Computed values

crystal	space group	theory	remark	result	experimental value
hexagonal EuAuSb	P6_3/mmc	PBE	-	net magnetization 2.3 μB/atom	saturation moment per atom = 2.28 μB (single crystal, in a saturating field, along c, Isothermal magnetization at 2 K)
tetragonal BiCuOSe	P4/nmm	PBE+D3	-	cell volume per atom 17 Å³ per atom	-
FeI2	P-3m1	PBE+D3	D3 may have made this false	Fe spin moment 3.41 Bohr magnetons	ordered moment = 3.7 μB (for Fe)
NdFeO3	Pnma	PBEsol	-	ΔH_f -2.4 eV per atom	formation enthalpy = -1360 kJ/mol (compiled experimental thermochemistry)
tetragonal YPO4	-	MS2	-	calculated band-gap energy 6.4 eV	optical gap = 8.55 eV (powder, 7 K, exciton peak in VUV luminescence excitation spectrum)
trigonal CaZn2P2	P-3m1	BLYP	-	calculated band-gap energy 0.8 eV	-
orthorhombic MnSO4	Cmcm	vdW-DF3-opt2	in its own antiferromagnetic order	net magnetization 0.0 μB/atom	-
chromite (FeCr2O4)	-	r2SCANh	-	cell length a 8.353 angstrom	a = 8.393 Å (spinel)